{"compound": "NbWTe4", "system": "sheet, +1.5% biaxial strain in its plane", "method": "PET-OMAD-S (machine-learned potential)", "remark": "without LO-TO splitting", "top zone-centre optical mode [cm-1]": 258}
{"compound": "cubic perovskite BaZrO3", "system": "(001)-plane biaxial strain: -3%", "method": "PBE", "remark": "without LO-TO splitting", "top zone-centre optical mode [cm-1]": 567, "experimental value": "unstrained BaZrO3 (cubic perovskite, Pm-3m): highest zone-centre phonon = 516 cm⁻¹ (single crystal, infrared reflectivity with Kramers-Kronig analysis)"}